How well do first-principles methods describe LaGeI (P-3m1)?

Lattice constant a. Calculations give 4.388 Å with r2SCAN+D3(BJ). Experiment gives 4.272 Å.

Lattice constant c. Calculations give 11.69 Å with r2SCAN+D3(BJ). Experiment gives 11.835 Å.